Calculated properties

compound & space group & case & theory & result & expt. \\
\hline
ThIrSb & F-43m & - & r2SCAN meta-GGA & ΔH$_{f}$ -1.1 eV atom⁻¹ & - \\
trigonal Hf$_{3}$Cu$_{2}$P$_{4}$ & P$\bar{3}$m1 & - & r2SCAN meta-GGA & volume per atom 17 A^3/atom & - \\
cubic HfVF$_{6}$ & Fm$\bar{3}$m & - & GGA-PBE & volume per atom 17 A^3/atom & volume 16.25 Å³/atom (diffraction) \\
monoclinic K$_{2}$PtBi$_{2}$ & P2$_{1}$/c & - & HSE06 hybrid DFT & calculated direct gap E$_{g}$^dir 0.44 eV & - \\
Mn(OH)Cl & P63mc & - & r2SCAN+U & magnetic moment 0.0 μB/atom & - \\
RbCa2IO6 & P-31m & - & GGA-PBE & magnetic moment 0.0 μB/atom & - \\
triclinic TlPbCuO$_{2}$ & P$\bar{1}$ & - & r2SCAN+rVV10 & volume per atom 20 A^3/atom & - \\
tetragonal MnGa$_{2}$ & P4/mmm & - & r2SCAN meta-GGA & maximum local magnetic moment 3.45 μB; saturation magnetic polarisation J$_{s}$ 0.00 T; spin polarization ratio at the Fermi energy (absolute value) 0.0 %; energy of the lowest non-ferromagnetic order relative to the ferromagnetic state -5.3 meV per magnetic atom & - \\
hexagonal ordered Ba$_{0.5}$Sr$_{0.5}$F$_{2}$ & P$\bar{6}$ & - & r2SCAN meta-GGA & ΔH$_{f}$ -4.2 eV atom⁻¹ & - \\
orthorhombic MnFeF$_{8}$ & Imm2 & element: Li & r2SCAN+U & avg. E$_{bind}$ of interstitial Li 6.72 eV atom⁻¹; average Li intercalation voltage 6.72 V; volume expansion upon Li insertion 7.8 %; lithium atoms accommodated per host formula unit 1; energy above competing phases after full Li insertion 50 meV atom⁻¹ & - \\
HfTiC & F-43m & - & rev-vdW-DF2 & ρ$_{calc}$ 8.87 g cm⁻³; signed distance to the hull of all other phases (positive above) 36 meV atom⁻¹; density of states at the Fermi level 0.35 per eV per atom & - \\
rhombohedral NiThI$_{6}$ & R3 & - & r2SCAN+rVV10 & volume per atom 39 A^3/atom & - \\
rhombohedral LaPt$_{5}$Sb & R$\bar{3}$m & - & r2SCAN meta-GGA & ΔH$_{f}$ -0.8 eV atom⁻¹ & - \\
orthorhombic BaAuO$_{2}$Br & Ama2 & - & r2SCAN+rVV10 & ΔH$_{f}$ -1.4 eV atom⁻¹ & - \\
orthorhombic SrSiOTeSe & P2$_{1}$2$_{1}$2$_{1}$ & - & HSE06+D3 & calculated bandgap energy 3.0 eV & - \\
orthorhombic Rb$_{2}$Ni$_{3}$As$_{4}$ & Fmmm & - & r2SCAN+rVV10 & magnetic moment 0.0 μB/atom & - \\
U2VN3 & Immm & - & r2SCAN meta-GGA & volume per atom 13 A^3/atom & - \\
CoRh & Pm-3m & - & r2SCAN meta-GGA & volume per atom 13 A^3/atom & - \\
CuNi(BO3)F & Pc & - & r2SCAN+U & ΔH$_{f}$ -1.8 eV atom⁻¹ & - \\
AlB2-type ScB$_{2}$ & P6/mmm & - & GGA-PBE & modulus of rigidity 195 GPa; modulus of elasticity 437 GPa & Young's modulus 480 GPa (experiment quoted from Levchenko et al.) \\
tetragonal CeNi$_{2}$Si$_{2}$ & I4/mmm & - & r2SCAN meta-GGA & volume per atom 15 A^3/atom & volume 15.49 Å³/atom (diffraction) \\
monoclinic CuMnO$_{2}$(OH)$_{2}$ & Pm & - & r2SCAN+rVV10 & calculated direct gap E$_{g}$^dir 1.10 eV & - \\
CaIr2Si2 & I4/mmm & - & r2SCAN meta-GGA & ΔH$_{f}$ -1.0 eV atom⁻¹ & - \\
tetragonal Zr$_{2}$MnGe$_{2}$ & P4/mbm & - & r2SCAN meta-GGA & volume per atom 18 A^3/atom & - \\
cubic K$_{4}$PdSn$_{4}$ & F$\bar{4}$3m & - & GGA-PBE & magnetic moment 0.0 μB/atom & - \\
Y5Pd2Sb & I4/mcm & - & r2SCAN meta-GGA & calculated bandgap energy 0.0 eV & - \\
orthorhombic SrCa$_{2}$SnS$_{4}$ & Pmn2$_{1}$ & - & r2SCAN meta-GGA & calculated bandgap energy 0.8 eV & - \\
Cs2Li4Mo3O12 & P1 & compare: elements & RPBE & electronic band gap from the Hammer–Hansen–Nørskov (RPBE) functional 4.40 eV & - \\
tetragonal Na$_{4}$FeBi$_{4}$As & I4/mmm & - & GGA-PBE & ρ$_{calc}$ 6.51 g cm⁻³; signed distance to the hull of all other phases (positive above) 29 meV atom⁻¹; E$_{coh}$ per atom 2.50 eV atom⁻¹; density of states at the Fermi level 0.48 per eV per atom & - \\
trigonal Pb$_{2}$GaO$_{3}$Br & P3 & - & r2SCAN+rVV10 & ΔH$_{f}$ -1.5 eV atom⁻¹ & - \\
Rb2NaScF6 & Fm-3m & - & r2SCAN meta-GGA & electronic part of the relative permittivity at the r²SCAN level 2.13 & - \\
cubic GdIr$_{4}$Sn & F$\bar{4}$3m & - & r2SCAN meta-GGA & magnetic moment 1.1 μB/atom & - \\